Computed values

MgTlO6I in P312, (11-20) surface, 5.2 Å film by optPBE-vdW → E_vac − E_CBM 5.97 eV
RbKCl2 in Fm-3m, (110) surface, 5.4 Å film by HSE06 → E_vac − E_CBM 1.07 eV
HfAuN(100) slab in I4/mmm, tetragonal, 3.9 Å film by optB88-vdW → E_vac − E_CBM 3.94 eV
BiInSb2Te6 in Pm, monoclinic, two-dimensional crystal, 2 layers by r2SCAN+D3(BJ) (remark: doubtful) → E_vac − E_CBM 4.79 eV
AgZn2GaO4 in I-42m, (100) surface, 9.6 Å film by r2SCAN → E_vac − E_CBM 5.95 eV
molybdenum ditelluride in P-6m2, hexagonal, two-dimensional crystal, 1 layer by r2SCAN+rVV10 → E_vac − E_CBM 3.90 eV [observed: MoTe2 (P63/mmc): electron affinity 4.14 eV (film, 5.6 nm, UPS valence edge combined with the Tauc gap)]
NiSeS(001) slab in P213, cubic, 8.5 Å film by HISS (remark: doubtful) → E_vac − E_CBM 4.79 eV
ZrTaN3(100) slab in Pnma, orthorhombic, 5.7 Å film by r2SCAN+D3(BJ)-ATM → E_vac − E_CBM 4.15 eV
CsBeBr3 in Cmc21, (010) surface, 14.2 Å film by TM (remark: doubtful: the cells may differ in a second way, such as a distortion that only some of them made, so their differences needn't come from the stated change) → E_vac − E_CBM 1.78 eV
alpha-tellurium dioxide(100) slab, 7.3 Å film by r2SCAN → E_vac − E_CBM 2.59 eV
AsSe2 in C2, monoclinic, two-dimensional crystal, 1 layer by HSE03 → E_vac − E_CBM 3.29 eV
InAl4P4As(11-20) slab in R3m, rhombohedral, 4.0 Å film by r2SCAN → E_vac − E_CBM 3.60 eV
Ta2S3(110) slab in P21/m, monoclinic, 5.7 Å film by r2SCAN+SOC → E_vac − E_CBM 4.45 eV
MgCd4Se5(100) slab in I-4, tetragonal, 19.1 Å film by PBEsol → E_vac − E_CBM 5.03 eV
AuSnInSe3 in Cmcm, (010) surface, 13.9 Å film by r2SCAN+D3(BJ)-ATM → E_vac − E_CBM 3.94 eV
TeSe2, two-dimensional crystal by r2SCAN → E_vac − E_CBM 5.12 eV
antifluorite magnesium germanide(110) slab in Fm-3m, cubic, 13.5 Å film by HSE06 → E_vac − E_CBM 3.29 eV
germanium monoxide, substitutional S on the O site in a sheet, 1 in 16 by HISS (remark: doubtful) → E_vac − E_CBM 2.56 eV
HgP2(001) slab in P43212, tetragonal, 9.8 Å film by HSE06 → E_vac − E_CBM 3.21 eV
lithium hexafluorogermanate(100) slab in P42/mnm, tetragonal, 9.2 Å film by r2SCAN+rVV10 → E_vac − E_CBM 4.26 eV
BiSbSe3 in Pmn21, orthorhombic, two-dimensional crystal, 1 layer by r2SCAN+D3(BJ) (remark: doubtful) → E_vac − E_CBM 4.28 eV
Zn2HfO4 in Pbam, (010) surface, 14.4 Å film by LDA → E_vac − E_CBM 3.55 eV
HgZn2S3(010) slab in Fdd2, orthorhombic, 11.7 Å film by BEEF-vdW → E_vac − E_CBM 4.60 eV
yttrium bromide, neutral vacancy on the Y sublattice in a sheet, 32-atom cell by PBEsol → E_vac − E_CBM 6.10 eV